Calculated properties

With WC, we obtain for L11 NiCu (space group R-3m) (remark: doubtful) a net magnetic moment of 0.10 μB per atom.
Calculations on CaCoNiAs2 (space group I-4m2) ((110)-plane biaxial strain: +1%) with DFT-PBEsol yield a net magnetic moment of 0.17 μB per atom.
Calculations on Ir3Co (space group Cmmm) with PW91 yield a net magnetic moment of 0.00 μB per atom.
With DFT-PBEsol, we obtain for Cr3Fe3Ge2 (space group Amm2) a net magnetic moment of 0.78 μB per atom.
Calculations on FeCoB2 (space group Pmn2_1) ((010)-plane biaxial strain: +1.5%) with DFT (LDA) yield a net magnetic moment of 0.24 μB per atom.
In experiments on Co (Fm-3m), the saturation moment per atom is 1.7 μB (close-packed cubic). With PW91, we obtain for fcc Co a net magnetic moment of 1.66 μB per atom.
Calculations on Cr3CuN (space group P-4m2) (in the unit cell of Cr3AgN) with DFT (LDA) yield a net magnetic moment of 0.00 μB per atom.
Calculations on Co2CdZnO4 (space group Cm) with DFT-PBE (remark: not the ground state) yield a net magnetic moment of 0.76 μB per atom.
With DFT (LDA), we obtain for CrTiCN (space group Cm) ((001)-plane biaxial strain: +2.4%) a net magnetic moment of 0.00 μB per atom.
Calculations on SrCaRu2O6 (space group Imm2) (+2% axial strain along [100] at fixed cross-section) with DFT-PBEsol yield a net magnetic moment of 0.36 μB per atom.
With DFT-PBE, we obtain for Fe5Mo3 (space group Im-3m) ((111)-plane biaxial strain: +3.6%) a net magnetic moment of 1.24 μB per atom.
Calculations on VO2(B) (space group C2/m) with LDA+U yield a net magnetic moment of 0.33 μB per atom.
With r2SCAN+rVV10, we obtain for MnFeCo3Ni3 (space group P-4m2) ((001)-plane biaxial strain: -3%) a net magnetic moment of 1.73 μB per atom.
Calculations on MnNbSi2 (space group P21) (+1.6% uniaxial strain along [010]) with DFT (LDA) yield a net magnetic moment of 0.12 μB per atom.
Calculations on Co3Ni3Cd2N2 (space group Pmmm) with DFT (LDA) yield a net magnetic moment of 0.19 μB per atom.
With DFT-r2SCAN, we obtain for CsFeGeO4 (space group P6_3) a net magnetic moment of 0.00 μB per atom.
Calculations on Sr3NbRu2O9 (space group Cmmm) with DFT (LDA) yield a net magnetic moment of 0.11 μB per atom.
Calculations on BiVS4 (space group P2/m) (+3% biaxial strain in the (100) plane, other dimensions held) with DFT (LDA) yield a net magnetic moment of 0.02 μB per atom.
Calculations on Nb2Co2CuAg (space group Pmma) (+4.5% shear deformation between [100] and [010]) with DFT-PBEsol yield a net magnetic moment of 0.17 μB per atom.
With vdW-DF2, we obtain for FeAs (space group P6_3/mmc) a net magnetic moment of 1.23 μB per atom.
With DFT-PBEsol, we obtain for huntite-type LaFe3B4O12 ((0001) biaxial strain, ε_∥ = +1.5%, ε_⊥ = 0) (remark: not the ground state) a net magnetic moment of 0.75 μB per atom.
Calculations on FeSe (space group R-3m) (in the unit cell of MnSe) with DFT-PBEsol yield a net magnetic moment of 0.00 μB per atom.
Calculations on KCoF3 (space group P4/mmm) with HSEsol yield a net magnetic moment of 0.00 μB per atom.
Calculations on CoH (space group Fm-3m) with DFT-r2SCAN yield a net magnetic moment of 0.72 μB per atom.
Calculations on KLaRu2O6 (space group P4/mmm) with DFT (LDA) yield a net magnetic moment of 0.00 μB per atom.
Calculations on rhombohedral FeF3 (space group R-3c) with WC yield a net magnetic moment of 0.00 μB per atom.
Calculations on NiMn (space group P4/mmm) (in the unit cell of NiPt) with DFT-PBEsol yield a net magnetic moment of 2.10 μB per atom.
Calculations on MoReTe4 (space group P-6m2) with r2SCAN+rVV10 yield a net magnetic moment of 0.16 μB per atom.
Calculations on MnSnS2 (space group C2/m) with DFT-PBEsol yield a net magnetic moment of 0.00 μB per atom.
In experiments on PtCo (P4/mmm), the net moment is 1.2 μB/atom. With WC, we obtain for fct PtCo (remark: not the ground state) a net magnetic moment of 0.00 μB per atom.
With mBJ, we obtain for ScBi2FeO6 (space group R3) ((0001)-plane biaxial strain: +2%) a net magnetic moment of 0.50 μB per atom.
Calculations on Mn3PtN (space group R-3m) (at p = 16 GPa) with DFT-PBEsol yield a net magnetic moment of 0.00 μB per atom.